Simulation summary

| formula | symmetry | case | experiment | method | remark | result |
|---|---|---|---|---|---|---|
| Ag4HfMg | Cmmm | at a pressure of 3 GPa | - | HSE06 | - | calculated bandgap 0.00 eV |
| NaLuAs2O7 | C2 | - | - | HSE06 | - | calculated direct gap Eg,dir 5.733 eV |
| FIrS | P3m1 | - | - | r2SCAN+D3(BJ) | without LO-TO splitting | highest optical phonon frequency at Γ 474 cm^-1 |
| Mo3S4Se2Te2Zr | P1 | - | - | HSE06+D3(BJ) | doubtful: it includes the strain energy of another functional's geometry | energy of mixing ΔE_mix (reference states: Mo2S2SeTe and Zr2S2SeTe, both in space group Cm) 85.69 meV per atom |
| BaS3Sn2 | P-3m1 | - | - | r2SCAN | - | directional harmonic mean hole mass ⟨1/mh*⟩⁻¹ 0.388 m_0 |
| GeRh4SiTi2 | Cmmm | -0.75% (001) biaxial strain | - | r2SCAN | without LO-TO splitting | highest optical phonon frequency at Γ 360 cm^-1 |
| iron monoboride | Cmcm | +2.4% (001) biaxial strain | unstrained FeB (Pnma): volume 8.23 Å³/atom (300 K, diffraction) | r2SCAN+rVV10 | - | atomic volume 8.3 Å^3/atom |
| ordered Sn0.2Ge0.8 | Imma | +2.4% (100) biaxial strain | - | PBEsol | - | calculated bandgap 0.00 eV |
| SiS | Cmc21 | +3% biaxial strain in the (010) plane | - | HSE06+D3(BJ) | - | atomic volume 22.0 Å^3/atom |
| NiPtSrZn2 | Cmcm | - | - | PBEsol | - | formation enthalpy -0.40 eV/atom |
| Ru3Sb2 | P-3m1 | - | - | rSCAN | doubtful: it includes the strain energy of another functional's geometry | formation enthalpy 0.12 eV/atom |
| F6LiMoRb2 | Fm-3m | at the lattice parameters of K2LiMoF6 | - | HSE06 | - | mean nearest-neighbour (NN) spacing 2.220 Å; average Rb-site bond length (12 nearest neighbors) 2.908 Å |
| AgAs4Ba4Li3 | Imm2 | - | - | r2SCAN+rVV10 | - | calculated direct gap Eg,dir 1.199 eV |
| MoWSe3Te | P3m1 | - | - | LDA | - | formation enthalpy -0.54 eV/atom |
| In2SnGeTe6 | P31m | - | - | BEEF-vdW | doubtful: the gap is so narrow that the bands may be inverted | electron band mass 0.07 m_0 |
| Al4BiInSb4 | Cm | - | - | HSE06 | - | ρ 4.936 g/cc; mean nearest-neighbour (NN) spacing 2.691 Å; lattice parameter along the a axis 14.72 Å; b-axis lattice constant 4.437 Å; c lattice constant 10.87 Å; conventional-cell β 119.4 deg |
| Ni2Pt2Ti | C2/m | - | - | HSE06 | - | atomic volume 13.3 Å^3/atom |
| HgMnSSe | Cm | - | - | TASK | not the ground state | largest on-site spin moment 4.560 Bohr magnetons |
| wurtzite magnesium selenide | - | -3% (10-10) biaxial strain | - | PBEsol | - | minimum optical phonon frequency ω_min at the Γ point (imaginary modes negative) 50.78 cm^-1 |
| AlAsGaSb | Pmm2 | -1% (001) biaxial strain | - | PBEsol | - | atomic volume 25.5 Å^3/atom |
| AlCoCu | I4mm | -2.4% axial strain in the [110] direction | - | HSE06 | - | DOS near EF (about ±0.2 eV) 0.291 states/eV per atom; average vF 6.856 10⁵ m/s |
| C5Ta2W3 | P-6m2 | - | - | optB86b-vdW | - | formation enthalpy -0.26 eV/atom |
| C3Hf4N | Pm-3m | - | - | SevenNet-l3i5 (machine-learned potential) | - | formation enthalpy -1.25 eV/atom |
| Ga2Na2SeTe3 | C2 | - | - | HSE06 | - | calculated direct gap Eg,dir 2.410 eV |